DFT results

NaSr₂SiI (P4mm) by PET-MAD-S 1.6 (machine-learned potential) → bulk elastic modulus 17 GPa
ZrWTe₈ (P422) by MACE-MPA-0 (machine-learned potential) → bulk elastic modulus 38 GPa
TiNbRu₂ (P4/mmm) by PBEsol → bulk elastic modulus 246 GPa
indium monophosphide (InP) (P6₃mc), at the lattice parameters of InAs by PBEsol → bulk elastic modulus 39 GPa [expt.: unstrained InP (zincblende, F-43m): bulk modulus = 71.1 GPa (single crystal, 300 K, from measured elastic constants, ultrasonic wave velocities)]
HgZn3SeSTe2 (Cm) by PBE → bulk elastic modulus 47 GPa
monoclinic zirconium(IV) oxide (P2₁/c) by rigid-ion Morse (force field) → bulk elastic modulus 196 GPa [expt.: bulk modulus = 187 GPa (single crystal, average of single-crystal elastic constants from Brillouin scattering)]
InCrO₃ (R3c) by MACE-MPA-0 (machine-learned potential) → bulk elastic modulus 184 GPa
ordered GaP₀.₅As₀.₅ (P3m1) by PET-OMAD-S (machine-learned potential) → bulk elastic modulus 70 GPa
SnSi₅ (P3m1) by LDA → bulk elastic modulus 82 GPa
cubic ruthenium diselenide by LDA → bulk elastic modulus 168 GPa
marcasite-type FeSe2 (Pnnm) by PBEsol → bulk elastic modulus 139 GPa [expt.: bulk modulus = 114.1 GPa (marcasite type (ferroselite), single crystal, 298 K, third-order Birch-Murnaghan fit, pressure derivative fixed at 4.6, X-ray diffraction under pressure)]
RbLaMn₄As₄ (C2/m) by MACE-MPA-0 (machine-learned potential) → bulk elastic modulus 63 GPa
Ga4P2AsSb (Cm) by GFN1-xTB (tight binding) → bulk elastic modulus 62 GPa
simple cubic elemental antimony, initialized in Pm-3m symmetry by PET-MAD-S 1.6 (machine-learned potential) → bulk elastic modulus 53 GPa [expt.: Sb (trigonal, R-3m): bulk modulus = 38.7 GPa (single crystal, 298 K, Reuss value from single-crystal elastic constants)]
ordered Ba₀.₅Sr₀.₅TiO₃ (Fm3̄m) by r²SCAN+rVV10 → bulk elastic modulus 189 GPa
Ru₃RhAl₄ (Im3̄m) by PET-OMat-S (machine-learned potential) → bulk elastic modulus 194 GPa